Calculated properties

| formula | space group | case | method | result | expt. |
|---|---|---|---|---|---|
| NbRh | P4/mmm | - | PET-OMat-S (machine-learned potential) | mean atomic volume 16.0 Å^3/atom | volume = 15.38 Å³/atom (diffraction) |
| MnCoNi₂ | No. 12 | - | PET-OMat-S (machine-learned potential) | lowest zone-centre optic mode frequency (negative when imaginary) 117.2 cm^-1 | - |
| silicon carbide (SiC) | No. 156 | +1% [11̄00] uniaxial strain | EV93 | E_onset (α = 10 μm⁻¹) 4.778 eV; power reflection coefficient at 589 nm 21.48 %; index of refraction n for 589 nm light 2.728; imaginary part of the refractive index at 589 nm 0.000; index of refraction n for 193 nm light 3.994; imaginary part of the refractive index at 193 nm 1.658 | unstrained SiC (phase not stated): refractive index = 2.67 (infrared) |
| Sr₃Y₂MoO₉ | No. 164 | constrained to the Ba₃Y₂MoO₉ lattice | GGA-PBEsol | computed band gap E_g 1.82 eV | - |
| MoCu3S4 | Ima2 | - | HSE06 hybrid DFT | N(E) within ~0.4 eV of E_F 0.219 states/eV per atom | - |
| SrBa₂Te₃ | No. 164 | - | optB88-vdW | mean atomic volume 41.4 Å^3/atom | - |
| CaIrO3-type alumina | - | - | GGA-PBEsol | mean atomic volume 8.2 Å^3/atom | Al2O3 (R-3c): volume = 8.50 Å³/atom (diffraction) |
| Zr₄GaSiC₂ | No. 187 | +2.4% biaxial (101̄0) strain at constant perpendicular cell length | r2SCAN meta-GGA | N(E) within ~0.2 eV of E_F 0.352 states/eV per atom; E(ε) − E(0) 19.58 meV atom⁻¹; average in-plane stress (σ_xx + σ_yy)/2 (tensile > 0) 7.463 GPa | - |
| Cs3Rb2CuBiSb | R3m | at 2 GPa | r2SCAN meta-GGA | mean atomic volume 38.9 Å^3/atom | - |
| CdZn₃Se₃Te | No. 160 | - | PET-MAD-S 1.6+D3(BJ) (machine-learned potential) | mean atomic volume 25.1 Å^3/atom | - |
| SrZnBiH | No. 156 | - | GGA-PBEsol | incompressibility 43 GPa | - |
| HfW2S8 | P-3m1 | - | PET-OMAD-S+D3(BJ) (machine-learned potential) | mean atomic volume 23.2 Å^3/atom | - |